Calculated properties

NaTaS3 in R3c
functional: PBE0@PBE
calculated smallest direct gap: 2.504 eV

argutite (GeO₂), (001) biaxial strain, ε = +0.8%
functional: MACE-MPA-0 (machine-learned potential)
volume: 10 Å³ per atom
experiment: unstrained GeO2 (P42/mnm): volume = 9.26 Å³/atom (diffraction)

K-Bi-Pb compound K₂BiPb₃ in No. 166
functional: revPBE
energy of formation: -0.3 eV per atom

Sc-Al-Bi compound Sc₂AlBi₃ in No. 187
functional: PET-OMat-S (machine-learned potential)
remark: doubtful: it relaxed to a cell whose proportions differ from the given one's by over 8%
volume: 28 Å³ per atom

bismuth iron aluminum oxide BiFe₂AlO₆ in No. 146, ε_biax = -4.5% in the (0001) plane, all other strains zero
functional: GGA-PBE
largest spin moment on one atom: 3.339 μB
energy relative to the unstrained cell: 60.55 meV/atom
mean in-plane stress, positive in tension: -20.94 GPa

In₆Te₃Se₂S in No. 8, +2.25% [010]/[001] shear strain
functional: PBE+D3(BJ)
mean distance to the nearest neighbour: 2.716 Å
shortest distance from In to its first shell of neighbours: 2.586 Å
longest distance from In to its first shell of neighbours: 2.822 Å

barium tungsten oxide Ba₃W₂O₈ in No. 166
functional: SevenNet-l3i5 (machine-learned potential)
volume: 18 Å³ per atom

ZrSi2O6 in C222
functional: GGA-PBEsol
energy of formation: -3.0 eV per atom

sodium zinc fluoride NaZnF₃ in No. 62, (001) biaxial strain, ε = -1.5%
functional: GGA-PBEsol
calculated band gap: 3.7 eV

LaOCl in No. 129
functional: GGA-PBEsol
volume: 19 Å³ per atom
experiment: volume = 19.47 Å³/atom (293 K, diffraction)

Li₆O₂ClBr in No. 123, (001) biaxial strain, ε = +2%
functional: GGA-PBEsol
energy relative to the unstrained cell: 2.970 meV/atom
mean in-plane stress, positive in tension: 1.966 GPa

Sn3Si7 in R3m, +0.75% biaxial strain in the (0001) plane
functional: TPSS
density of states within about 0.2 eV of the Fermi level: 0.044 states/eV per atom

ordered In₀.₇₅Ga₀.₂₅S in No. 156
functional: DFT-LDA
hole mass (harmonic mean over directions): 0.211 m_e

KLaSiS₄ in No. 11, (001) biaxial strain, ε = +1.2%
functional: r²SCAN
energy relative to the unstrained cell: 1.400 meV/atom
mean in-plane stress, positive in tension: 0.787 GPa

Ru-Co compound RuCo₂ in No. 12
functional: GGA-PBE
energy of formation: 0.2 eV per atom

wurtzite CdTe
functional: GGA-PBE
elastic constant C13: 22.66 GPa
elastic constant C33: 63.48 GPa
elastic constant C44: 11.33 GPa
Poisson's ratio (Hill average): 0.333
longitudinal speed of sound in a polycrystal: 3.105 km/s
transverse speed of sound in a polycrystal: 1.554 km/s
experiment: CdTe (F-43m): Poisson's ratio = 0.4; CdTe (zincblende, F-43m): longitudinal speed of sound = 3.4 km/s (300 K), transverse speed of sound = 1.7 km/s (300 K)

Hf₂GeSiO₈ in No. 35
functional: GGA-PBEsol
transverse speed of sound in a polycrystal: 4.035 km/s
elastic Debye temperature: 611.8 K

iridium nickel germanide IrNiGe₂ in No. 31
functional: GGA-PBEsol
energy of formation: -0.4 eV per atom

tantalum molybdenum nitride Ta₃Mo₃N₄ in No. 99, +4.5% [110]/[001] shear strain
functional: GGA-PBE
energy relative to the unstrained cell: 9.889 meV/atom
shear stress: 6.019 GPa

tungsten molybdenum chromium nitride W₂MoCrN₄ in No. 156, ε_biax = +2% in the (101̄0) plane, all other strains zero
functional: revTPSS
remark: doubtful
density of states within about 0.2 eV of the Fermi level: 0.474 states/eV per atom

RuCoCu4Al6 in P2/m, at 6 GPa
functional: revPBE
density of states within about 0.4 eV of the Fermi level: 0.422 states/eV per atom

WIr3O8 in P2/m
functional: GGA-PBEsol
density of states within about 0.4 eV of the Fermi level: 0.490 states/eV per atom

ordered MoS₀.₇₅Te₁.₂₅ in No. 8, -2.25% strain along the [100] axis, no transverse cell relaxation
functional: r2SCAN+rVV10
calculated smallest direct gap: 0.337 eV

Zn₃SeTe₂ in No. 156
functional: rSCAN
volume: 26 Å³ per atom

CaF2-type NiSi₂, +1% strain applied along the [111] axis
functional: GFN1-xTB (tight binding)
volume: 15 Å³ per atom
experiment: unstrained NiSi2 (Fm-3m): volume = 13.17 Å³/atom (diffraction)

KInTe2 in I4/mcm, on the lattice of TlInTe2
functional: GGA-PBEsol
mean electron mass: 0.23 electron masses

vanadium rhodium oxide VRhO₃ in No. 161
functional: PBE+U
volume: 11 Å³ per atom

Ir-Co compound IrCo in No. 166
functional: DFT-LDA
lattice constant a: 2.612 Å
lattice constant c: 12.32 Å
density: 17.19 g/cm³
mean distance to the nearest neighbour: 2.548 Å

ordered W₀.₅Mo₀.₅O₃ in No. 11, (001) biaxial strain, ε = -1%
functional: GGA-PBEsol
energy relative to the unstrained cell: 2.271 meV/atom
mean in-plane stress, positive in tension: -2.372 GPa

HfZr3O8 in Amm2, -0.75% biaxial strain in the (001) plane
functional: HSE06@PBE
calculated smallest direct gap: 6.279 eV

barium hafnium bismuth bromide Ba₂Hf₂Bi₃Br₃ in No. 187
functional: PET-OMat-S (machine-learned potential)
lowest optical phonon at the zone centre (negative if imaginary): -34.89 cm⁻¹

tantalum vanadium nitride TaVN₂ in No. 187, external pressure of 3 GPa
functional: DFT-LDA
volume: 9 Å³ per atom